Computed values

rVV10 gives C$_{16}$H$_{22}$Br$_6$F$_2$N$_2$Sn in P$\bar{1}$ a V/N of 12 Å³ per atom. In the lab, it shows a volume of 12.91 Å³/atom (296 K, diffraction). r2SCAN meta-GGA gives ZrMnPd$_6$ in P4/mmm (at the lattice parameters of TaMnPd$_6$) a transverse acoustic velocity v$_T$ in polycrystalline form of 2.607 km s⁻¹ and a θ$_D$ from the mean sound velocity of 352.9 K.